Computed values

Formula; Symmetry; Theory; V/N [Å³ per atom]; expt.
triclinic Na3Li4Cu2Br11; P-1; DFT-r2SCAN; 25.9; -
tetragonal AgInTe; P4/nmm; DFT-r2SCAN; 28.9; -
tetragonal PbYO2Br; I4mm; r2SCAN+rVV10; 20.1; -
tetragonal NaZnP; P4/nmm; r2SCAN+rVV10; 18.3; -
orthorhombic AgCd2GaS4; Pmn21; DFT-r2SCAN; 23.5; volume = 23.30 Å³/atom (293 K, diffraction)
orthorhombic ZrBrCl2; Pmmn; r2SCAN+rVV10; 27.9; -
LiCo2O3; C2/m; r2SCAN+U; 8.6; -
triclinic Ba7Mn2O9; P-1; r2SCAN+U; 19.2; -
AgPbF8; P2/m; DFT-r2SCAN; 14.3; -
orthorhombic Th2PtSi3; C2221; DFT-r2SCAN; 20.9; -
hexagonal NaBeP; P63/mmc; r2SCAN+rVV10; 16.9; -
rhodochrosite (manganese(II) carbonate); R-3c; DFT-PBE; 10.5; volume = 10.29 Å³/atom (295 K, diffraction)
triclinic KVMoO6; P1; r2SCAN+rVV10; 14.4; -
tetragonal Mn4CBr4; I-4; r2SCAN+rVV10; 24.0; -
ScIr3B4; P63/m; DFT-PBE; 10.9; volume = 10.69 Å³/atom (diffraction)
orthorhombic lanthanum orthoferrite; Pnma; DFT-r2SCAN; 12.1; volume = 12.14 Å³/atom (275 K, diffraction)